Calculated properties

ReP3 (Pnma) by r2SCAN => average volume per atom 16 Å³ per atom
Ca2Ta2O7 (C2/m, no. 12) by r2SCAN => average volume per atom 16 Å³ per atom; vs measured: Ca2Ta2O7 (Fd-3m): volume 12.67 Å³/atom (diffraction)
Li2VF4 (Imma) by r2SCAN => average volume per atom 10 Å³ per atom
wurtzite-stannite Cu2HgSiS4 by HSE06 => average volume per atom 20 Å³ per atom
Ge4SiTe6 (Cc, no. 9) by r2SCAN+rVV10 => average volume per atom 31 Å³ per atom
HgBeTe2 (I-42d) by r2SCAN => average volume per atom 28 Å³ per atom
Tb3MgHg2 (Cmmm, no. 65) by r2SCAN => average volume per atom 26 Å³ per atom
CaTeO4 (Pbcn, no. 60) by r2SCANh => average volume per atom 14 Å³ per atom; vs measured: CaTeO4 (Pna21): volume 16.87 Å³/atom (293 K, diffraction)
TbZrB4 (P6/mmm, no. 191) by r2SCAN => average volume per atom 11 Å³ per atom
Ca2CoTaO6 (P21/m) by r2SCAN => average volume per atom 12 Å³ per atom
LiBa3Ti5Ta3O21 (Cmc21, no. 36) by LDA => average volume per atom 12 Å³ per atom
TbMn6Ge6 (P6/mmm, no. 191) by r2SCAN => average volume per atom 15 Å³ per atom
Ba4ZrO6 (R-3c) by r2SCAN => average volume per atom 18 Å³ per atom
BaCu8P4 (I4/m) by r2SCAN => average volume per atom 15 Å³ per atom; vs measured: volume 15.49 Å³/atom (diffraction)
AgMg2AlTe4 (I-42m, no. 121) by r2SCAN => average volume per atom 32 Å³ per atom
Nd2N (R-3m, no. 166) by vdW-DF-cx => average volume per atom 24 Å³ per atom
zircon-type YVO4 by PBE0 => average volume per atom 13 Å³ per atom; vs measured: volume 13.28 Å³/atom (diffraction)
Zr5Co4Ni (P4/mmm, no. 123) by r2SCAN => average volume per atom 16 Å³ per atom
MgNi2F6 (P42/mnm, no. 136) by r2SCAN+U => average volume per atom 11 Å³ per atom
Er2Mg2Rh (I4/mmm, no. 139) by r2SCAN => average volume per atom 23 Å³ per atom
Y2Mo4O15 (P21/c) by r2SCAN => average volume per atom 16 Å³ per atom; vs measured: volume 15.79 Å³/atom (293 K, diffraction)
SrSb3 (C2/m, no. 12) by r2SCAN => average volume per atom 33 Å³ per atom
ThHg6 (P4/mmm) by r2SCAN => average volume per atom 26 Å³ per atom
Ca3SbBO3 (P63/mmc, no. 194) by r2SCAN => average volume per atom 18 Å³ per atom
BaCuO2 (Cmcm, no. 63) by r2SCAN+U => average volume per atom 16 Å³ per atom
In5Bi3 (I4/mcm, no. 140), no spin by r2SCAN+rVV10 => average volume per atom 28 Å³ per atom
Ca2PtAg (P21/m, no. 11) by r2SCAN => average volume per atom 24 Å³ per atom
CaV2O(PO4)2 (Pnma, no. 62) by r2SCAN+U => average volume per atom 12 Å³ per atom; vs measured: volume 11.91 Å³/atom (diffraction)
FeNiAs4 (P21/c, no. 14) by r2SCAN => average volume per atom 16 Å³ per atom
Rh3Cu (I4/mmm, no. 139) by r2SCAN => average volume per atom 13 Å³ per atom
Ti3IrO (Cmcm, no. 63) by r2SCAN => average volume per atom 13 Å³ per atom
Ge2SbTe4 (C2/m, no. 12) by r2SCAN+rVV10 => average volume per atom 30 Å³ per atom